Computed values

According to PBE, cubic perovskite PbTiO3 (at 12 GPa) (remark: without LO-TO splitting) has a highest Γ-point phonon frequency of 527 cm^-1. As measured, PbTiO3 (tetragonal perovskite, P4mm) at ambient pressure has a highest zone-centre phonon of 626.8 cm⁻¹ (ceramic, 300 K, unpolarised Raman). At the LAK level, Y2Ru2GeSi (Pmn21, orthorhombic) shows an electronic density of states near the Fermi level (within about 0.4 eV) of 0.614 states/eV per atom. At the PBEsol level, spinel ZnCr2S4 shows a highest spin magnetic moment among all atomic sites of 2.639 μB. According to PBE, YScGa4N6 (Cm) (+1.2% biaxial strain in the (001) plane) has a V/N of 13.3 Å³ per atom. At the PET-OMat-S (machine-learned potential) level, CaTiO3 (R3m) (remark: without LO-TO splitting) shows a highest Γ-point phonon frequency of 617 cm^-1. At the HSE06 level, Mg2Ge2N3Cl3 (R3, rhombohedral) (+2.4% biaxial strain in the (10-10) plane) shows a computed E_g of 2.94 eV. According to HSE06, Pb2ScTaO6 (P4/mmm, tetragonal) (at 4 GPa) has a computed E_g of 3.11 eV. At the SevenNet-l3i5+D3(BJ) (machine-learned potential) level, ScGa2AlS6 (R3) shows a V/N of 18.4 Å³ per atom. At the PBE level, IrAl3 (Pm-3m, cubic) shows a softest optical mode frequency at q = 0 (negative if unstable) of 124.2 cm^-1. According to PBEsol, KYHf2O6 (Amm2, orthorhombic) has a hole effective mass (harmonic mean over directions) of 1.579 m₀. At the rev-vdW-DF2 level, GeSiC2 (P-6m2, hexagonal) (at 4 GPa) shows a volume change of -9.745 %. According to LDA, MnFePtNi (Pmmm, orthorhombic) (+1.2% biaxial strain in the (001) plane) has a longest Pt bond length in the first coordination shell of 2.569 angstrom and a lattice strain Δd/d_0 of the (001) planes of -1.165 %. According to revPBE, Pd5Co3Ni2 (Cmmm, orthorhombic) (on the lattice of Fe5Co3Ni2) has a net magnetization of 0.85 Bohr magnetons per atom. According to PET-MAD-S 1.6 (machine-learned potential), W2CuAl5 (P4/mmm, tetragonal) (+0.8% biaxial strain in the (110) plane) has an E(ε) − E(0) of 2.118 meV per atom and an average in-plane stress (tensile positive) of 2.954 GPa. According to PBE, NiCo3Si8 (R-3m) (at 7.5 GPa) has a V/N of 12.4 Å³ per atom. According to PBE, SrZnOTe (Cmcm, orthorhombic) has an effective mass of electrons of 0.18 m₀. According to r2SCAN, Ca6Sb3Br2Cl (P31m, trigonal) (remark: doubtful) has a hole effective mass (harmonic mean over directions) of 0.832 m₀. According to MACE-MPA-0 (machine-learned potential), NaFeSn2O6 (C2/c, monoclinic) (+1.6% biaxial strain in the (001) plane) (remark: not the ground state) has an E(ε) − E(0) of 2.165 meV per atom and an average in-plane stress (tensile positive) of 1.514 GPa. According to PBE, Ti2AlN MAX phase has a V/N of 13.2 Å³ per atom. According to PBEsol, In4NPAs2 (Cm, monoclinic) (remark: doubtful) has a Debye temperature (elastic) of 246.7 K. At the PBEsol level, HCrO2 (Pm, monoclinic) (+2.4% uniaxial strain along [001]) shows a cell parameter a of 4.843 angstrom, a b-axis length of 2.970 angstrom, a c-axis length of 5.001 angstrom, a ρ_calc of 4.215 g cm⁻³, an average distance from each atom to its closest neighbor of 1.382 angstrom and a smallest first-neighbour distance of chromium of 1.966 angstrom. In experiments on unstrained HCrO2 (bracewellite, Pnma), the density is 4.47 g/cm³ (single crystal). According to PBEsol, YScAl2O6 (P-3m1, trigonal) has an effective mass of electrons of 0.42 m₀. According to PBE, alpha-MnSO4 (+0.8% uniaxial strain along [010]) has a computed E_g of 1.53 eV. At the PBE+U level, GdLaCo4Ni6 (Pmmm, orthorhombic) shows a formation energy of -0.19 eV/atom. According to PBEsol, mullite-type Bi2Al4O9 (+2% biaxial strain in the (001) plane) has a V/N of 12.3 Å³ per atom. In experiments on unstrained Bi2Al4O9 (Pbam), the volume is 11.91 Å³/atom (diffraction). According to rev-vdW-DF2, PbGe3Se4 (Pm) (-1.5% biaxial strain in the (001) plane) has a hole effective mass (harmonic mean over directions) of 0.367 m₀, an E(ε) − E(0) of 3.200 meV per atom and an average in-plane stress (tensile positive) of -1.310 GPa. According to LDA, BaCaHf2O6 (Pm, monoclinic) (on the lattice of BaCaTi2O6) has an average distance from each atom to its closest neighbor of 2.048 angstrom and an average distance from the Hf site to its 6 nearest neighbors of 1.956 angstrom. At the PBE+D3(BJ) level, GeSSe (P3m1, trigonal) (+2% uniaxial strain along [11-20], other dimensions held) shows an electronic density of states near the Fermi level (within about 0.2 eV) of 0.210 states/eV per atom, an E(ε) − E(0) of 2.943 meV per atom and a uniaxial stress σ (positive in tension) of 2.261 GPa. According to WC, HgSbSe2 (R-3m) has a V/N of 25.3 Å³ per atom. At the PBEsol level, PbHfO3 (Amm2, orthorhombic) (remark: doubtful: it includes the strain energy of another functional's geometry) shows a ΔE relative to Pm-3m of -32.81 meV per atom. At the PBEsol level, NiFe (Pmmn) (+2% biaxial strain in the (001) plane, other dimensions held) shows an average distance from each atom to its closest neighbor of 2.467 angstrom, a smallest first-neighbour distance of iron of 2.467 angstrom and a longest Fe bond length in the first coordination shell of 2.577 angstrom. At the PBE level, a two-dimensional (2D) nanosheet of Pt2ZrTiS8 (on the lattice of Hf2ZrTiS8) shows an EA of 5.58 eV.